When Mn₂Fe₃Ni₇ [#69] is calculated with MEAM (force field), the atomic volume is 11.5 Å³ per atom.
When TaWAl₆ [#123] is calculated with EAM (force field), the Hill shear modulus is 19.85 GPa, the E_VRH is 56.28 GPa, the elastic tensor component C11 is 121.6 GPa, the elastic tensor component C12 is 104.6 GPa, the elastic tensor component C13 is 114.0 GPa and the elastic tensor component C33 is 124.7 GPa.
When Mo2S3Se (alloy, P63/mmc) is measured, the optical gap is 1.79 eV (1 layer, photoluminescence). We ran GFN1-xTB (tight binding) on Mo2S3Se [P3m1] (remark: doubtful: it relaxed to a cell whose proportions differ from the given one's by over 8%) and found that its calculated electronic band gap is 0.75 eV.
In the lab, ZnPtF6 (R-3) shows a volume of 12.37 Å³/atom (diffraction). We ran WC on ZnPtF6 [R-3] and found that its atomic volume is 12.3 Å³ per atom.
When ordered Sn₀.₂₅Ge₀.₂₅Si₀.₅O₂ [#1] (+2.4% (001) biaxial strain) is calculated with rigid-ion Morse (force field), the atomic volume is 18.0 Å³ per atom.
When YMn2O4 [C2/c] is calculated with PBE (remark: not the ground state), the ΔEf is -2.20 eV/atom.
We ran BLYP on KCuMoN2 [P-4m2] and found that its density of electronic states g(E) within roughly 0.2 eV on either side of the Fermi level is 0.574 states/eV per atom.
We ran PET-MAD-S 1.6 (machine-learned potential) on Sn₄Ge₂Se₃Te₃ [#10] (pressurized to 2 GPa) and found that its atomic volume is 27.1 Å³ per atom.
We ran LDA on ordered KTa₀.₅Nb₀.₅O₃ [#160] (remark: doubtful: it includes the strain energy of another functional's geometry) and found that its ΔEf is -2.96 eV/atom.
When TiAg [Pm-3m] (on the lattice of MgAg) is calculated with PBE, the net spin moment is 0.55 μ_B/atom.
We ran PBEsol on Sr2ZrNbO6 [P4/mmm] (at 9 GPa) and found that its atomic volume is 12.9 Å³ per atom.
When TlPbI3 [Pm-3m] is calculated with PBE, the hole conductivity effective mass (directional harmonic mean) is 0.143 m0, the Hill shear modulus is 5.31 GPa, the E_VRH is 14.27 GPa, the elastic tensor component C11 is 37.24 GPa and the elastic tensor component C12 is 4.30 GPa.